Al2AsPO8 (P222) / r2SCAN meta-GGA / calculated VBM–CBM gap: 4.09 eV
TiSi2O6 (C222) / DFT (PBE) / calculated VBM–CBM gap: 4.09 eV
RbPbI2Br (Pmmm), started as Pmmm / B3LYP / calculated VBM–CBM gap: 3.26 eV
CsCu2Cl3 (Cmcm), +1.6% biaxial strain in the (001) plane / GLLB-SC / calculated VBM–CBM gap: 4.65 eV; vs expt.: CsCu2Cl3 (Cmcm): optical gap = 4.33 eV (film, 90 K, optical absorption)
YAl2N3 (Cmc2_1), +2% uniaxial strain along [010] / GLLB-SC / calculated VBM–CBM gap: 4.61 eV
Pb2P2S7 (C2) / HSE06@PBE / calculated VBM–CBM gap: 2.40 eV
LuGaO3 (P3m1), -1.2% biaxial strain in the (0001) plane / GW (G0W0@PBE) (remark: doubtful: the step to a band edge, which was taken from another method's bands, may not hold here) / calculated VBM–CBM gap: 0.17 eV
MgSiO3 (C2/m), +4.5% biaxial strain in the (001) plane / HSE06@PBE / calculated VBM–CBM gap: 5.85 eV; vs expt.: unstrained MgSiO3 (enstatite, Pbca): band gap = 8.8 eV (300 K, normal-incidence specular reflectance)
Sn3PtS8 (R-3m) / RPBE / calculated VBM–CBM gap: 1.06 eV
Ga2SeS, sheet, -2% biaxial strain in its plane / HSE03 / calculated VBM–CBM gap: 2.84 eV
Al3InP4 (Amm2), Imm2 order / HSE06 hybrid DFT / calculated VBM–CBM gap: 2.11 eV
SiC (P-6m2), +2% uniaxial strain along [1-100] / HSE06 hybrid DFT / calculated VBM–CBM gap: 2.43 eV; vs expt.: unstrained SiC (α (wurtzite), P63mc): band gap = 3.3 eV (indirect)
SnGeS2 (Pmn21) / HSE06 hybrid DFT / calculated VBM–CBM gap: 1.27 eV
cupric oxide (P4_2/mmc), -1.2% biaxial strain in the (001) plane / DFT (PBEsol) / calculated VBM–CBM gap: 0.00 eV
Ga2BAs3 (P3m1), +1% biaxial strain in the (0001) plane / HSE06 hybrid DFT / calculated VBM–CBM gap: 0.51 eV
WSSe (P-3m1) / GFN1-xTB (tight binding) / calculated VBM–CBM gap: 1.45 eV; vs expt.: WSSe (P3m1): optical gap = 1.9 eV (film, 1 layer, 0 K, photoluminescence)